Calculated properties

## Ni4PtSi3 [R3]
MACE-MPA-0 (machine-learned potential) results
ΔEf: -0.45 eV/atom

## In5Ga3Se5S3 [Pm, no. 6], +3% (001) biaxial strain
PBE+D3(BJ) results
atomic volume: 27.4 Å³ per atom

## GeTiO3 [Amm2, no. 38]
DFT (PBE) results
directionally averaged hole effective mass (harmonic mean): 0.767 m_0

## TiNiGeSi [Pm, no. 6], +0.8% (001) biaxial strain
MACE-MPA-0 (machine-learned potential) results
atomic volume: 14.5 Å³ per atom

## zinc germanium nitride [R3m, no. 160], ε_[0001] = +2%, uniaxial
PBE+D3 results
atomic volume: 12.1 Å³ per atom
experimental value: unstrained ZnGeN2 (Pna21): volume = 11.40 Å³/atom (diffraction)

## Cs4HfZrI12 [R-3m]
DFT (PBEsol) results
wavenumber of the lowest-lying optical phonon at the Brillouin zone centre (negative if imaginary): 12.86 cm⁻¹

## Hf4SSe7 [P3m1, no. 156], -1% (0001) biaxial strain
DFT (LDA) results
E(ε) − E(0): 2.321 meV/atom
direction-averaged in-plane stress σip (positive for tension): -1.382 GPa

## LiCuO [I4/mmm, no. 139]
SevenNet-l3i5 (machine-learned potential) results
ΔEf: -1.20 eV/atom
experimental value: formation enthalpy = -391.1 kJ/mol, or -1.351 eV/atom (powder, 298 K, HCl solution calorimetry at room temperature)

## Sr2HfTiO6 [Pmm2, no. 25], +3% (001) biaxial strain
DFT (PBE) results
directionally averaged hole effective mass (harmonic mean): 1.491 m_0

## moncheite (platinum ditelluride)
DFT (PBE) results
remark: doubtful
⟨vF⟩: 5.585 10⁵ m/s

## potassium triselenide [Cmc2_1, no. 36]
DFT (PBE) results
CBM effective mass: 0.53 m_0

## L12 SnNi3
DFT (PBE) results
⟨vF⟩: 1.653 10⁵ m/s
modulus of rigidity (Hill average): 77.69 GPa
E_VRH: 201.4 GPa
elastic stiffness constant C11: 240.7 GPa
elastic stiffness constant C12: 126.3 GPa
elastic stiffness constant C44: 95.38 GPa

## GaAl2N3 [C222, no. 21], (100) plane strained biaxially by +3%, remaining dimensions unchanged
DFT (LDA) results
theoretical band-gap energy: 2.78 eV
experimental value: GaAl2N3 (alloy, P63mc): band gap = 4.87 eV (film, optical transmittance and reflectance)

## LaAu [Cmcm], at 0.5 GPa
SevenNet-l3i5 (machine-learned potential) results
wavenumber of the lowest-lying optical phonon at the Brillouin zone centre (negative if imaginary): 39.63 cm⁻¹

## MgZnO2 [P3m1, no. 156], +1% (10-10) biaxial strain
DFT (PBEsol) results
CBM effective mass: 0.24 m_0

## manganese telluride [I-4m2, no. 119]
CHGNet 0.3.0 (machine-learned potential) results
remark: doubtful
modulus of rigidity (Hill average): 6.83 GPa
E_VRH: 19.12 GPa
Hill-averaged Poisson ratio: 0.400
vL (polycrystal): 2.965 km/s
transverse wave speed cT in a polycrystalline solid: 1.213 km/s
Debye temperature derived from elastic moduli: 127.9 K
experimental value: MnTe (F-43m): Young's modulus = 34 GPa (film, nanoindentation on the); MnTe (P63/mmc): Debye temperature = 166 K (calorimetric, from heat capacity at 80 to 100 K); MnTe (hexagonal, P63/mmc): longitudinal speed of sound = 3.32 km/s (306 K, in 40 kOe magnetic field), transverse speed of sound = 1.83 km/s (81 K, in 40 kOe magnetic field)

## Lu4Sb2O [I4/mmm, no. 139]
LAK results
electronic density of states near the Fermi level (within about 0.2 eV): 0.391 states/eV per atom

## silicon carbide [R3m, no. 160]
DFT (PBE) results
electronic density of states near the Fermi level (within about 0.2 eV): 0.159 states/eV per atom

## TiSiC2 [Cm, no. 8], under 2 GPa
DFT (PBE) results
directionally averaged hole effective mass (harmonic mean): 0.846 m_0

## BaPbSn2O6 [P4/mmm, no. 123]
DFT (PBE) results
remark: without LO-TO splitting
highest Γ-point phonon frequency: 681 cm⁻¹

## Cs2Zn2Cl3Br3 [P-6m2, no. 187], +1.2% (10-10) biaxial strain
PBEsol+D3(BJ) results
E(ε) − E(0): 1.133 meV/atom
direction-averaged in-plane stress σip (positive for tension): 0.530 GPa

## PdPtSe2S2, 2D sheet, uniaxial strain of +2.25% parallel to the shortest primitive vector, no Poisson relaxation
HSE06@PBE results
VBM depth below vacuum: 5.99 eV

## Ge2TeSe [Pmc2_1, no. 26]
hybrid DFT (HSE06) results
theoretical Eg^dir: 0.962 eV

## Cd2ZnSe3 [P3m1, no. 156]
MACE-MPA-0 (machine-learned potential) results
modulus of rigidity (Hill average): 15.18 GPa
E_VRH: 40.81 GPa
elastic stiffness constant C11: 67.43 GPa
elastic stiffness constant C12: 32.33 GPa
elastic stiffness constant C13: 28.42 GPa
elastic stiffness constant C33: 79.35 GPa